Calculated properties

| Crystal | Space group | System | Functional | Result | measured |
|---|---|---|---|---|---|
| Ge5SiN8 | F-43m | -0.75% biaxial strain in the (111) plane | rSCAN | calculated minimum direct band gap 2.527 eV | - |
| Pt4Nb | I4/m | - | DFT-HSE06 | density of states within about 0.2 eV of the Fermi energy 0.706 states/eV per atom; G_VRH 94.25 GPa; aggregate Young's modulus Y (VRH) 253.5 GPa; C11 385.7 GPa; C12 202.2 GPa; C13 225.3 GPa | - |
| 1T-TiTe2 | P-3m1 | +1% uniaxial strain along [1-100] | GW (G0W0@PBEsol) | calculated energy band gap 0.00 eV | unstrained TiTe2 (P-3m1): band gap 0 eV (metallic, no gap) |
| BaNiF6 (barium hexafluoronickelate(IV)) | R-3m | +1% axial strain in the [1-100] direction | DFT-HSE06 | calculated energy band gap 3.89 eV | - |